KCu3S2 (space group R-3m) | vdW-DF-C09 | volume: 17.7 Å³ per atom [experiment: KCu3S2 (C2/m): volume 18.23 Å³/atom (diffraction)]
orthorhombic Ge<sub>2</sub>N<sub>2</sub>O (space group Imm2), +2% biaxial strain in the (100) plane, other dimensions held | DFT (PBEsol) | mean distance to the nearest neighbour: 1.798 Å | shortest distance from O to its first shell of neighbours: 1.773 Å | longest distance from O to its first shell of neighbours: 1.773 Å
V2SSe3 (space group Pmn21), on the lattice of Sn2SSe3 | r²SCAN+rVV10 | mean distance to the nearest neighbour: 2.424 Å | mean distance from the V site to its 6 nearest neighbours: 2.550 Å
orthorhombic SnGe<sub>11</sub> (space group C222), -1.5% biaxial strain in the (010) plane, other dimensions held | r2SCAN meta-GGA | mean distance to the nearest neighbour: 2.452 Å | shortest distance from Ge to its first shell of neighbours: 2.437 Å | longest distance from Ge to its first shell of neighbours: 2.575 Å
Mg2ZnO3 (space group P-3m1) | DFT (PBEsol) | volume: 9.5 Å³ per atom
orthorhombic Ti<sub>3</sub>Sb (space group Cmcm) | r2SCAN meta-GGA | formation energy: -0.41 eV per atom
tetragonal WMn<sub>2</sub>Ni (space group P4/mmm) | DFT-LDA (remark: doubtful: it includes the strain energy of another functional's geometry) | formation energy: -0.01 eV per atom
orthorhombic V<sub>3</sub>Ga<sub>3</sub>Al<sub>2</sub> (space group Pmmm) | DFT (PBEsol) | bulk modulus: 142 GPa
monoclinic Ni<sub>2</sub>Fe (space group P2/m), +1.8% shear strain between [010] and [001] | CHGNet 0.3.0 (machine-learned potential) | energy relative to the unstrained cell: 0.357 meV/atom | shear stress: 0.582 GPa
ZrRhPdPt (space group Pmmm) | RPA@PBEsol (remark: doubtful: it includes the strain energy of another functional's geometry) | formation energy: -0.90 eV per atom
rhombohedral ScPd<sub>2</sub>Ga<sub>4</sub> (space group R-3m) | optB88-vdW | density of states within about 0.2 eV of the Fermi level: 0.372 states/eV per atom
trigonal Hg<sub>2</sub>ZnSb<sub>2</sub> (space group P3m1), -1% biaxial strain in the (0001) plane | PET-OMAD-S (machine-learned potential) | volume: 24.8 Å³ per atom
monoclinic AgCuSnTe<sub>3</sub> (space group P2<sub>1</sub>/m) | SevenNet-l3i5 (machine-learned potential) | lowest optical phonon at the zone centre (negative if imaginary): 21.56 cm⁻¹
orthorhombic BeCd<sub>2</sub>Te<sub>3</sub> (space group Cmc2<sub>1</sub>) | HSE06 hybrid DFT | calculated band gap: 2.25 eV
trigonal PbCd<sub>2</sub>SeTe<sub>2</sub> (space group P3m1), at 0.5 GPa | r²SCAN+SOC | mean electron effective mass: 1.52 electron masses
orthorhombic KCaTa<sub>2</sub>O<sub>6</sub> (space group Cmmm) | SevenNet-0 (machine-learned potential) | shear modulus (Hill average): 77.28 GPa | Young's modulus (Hill average): 200.2 GPa | Poisson's ratio (Hill average): 0.295 | longitudinal speed of sound in a polycrystal: 6.233 km/s | transverse speed of sound in a polycrystal: 3.359 km/s | elastic Debye temperature: 474.5 K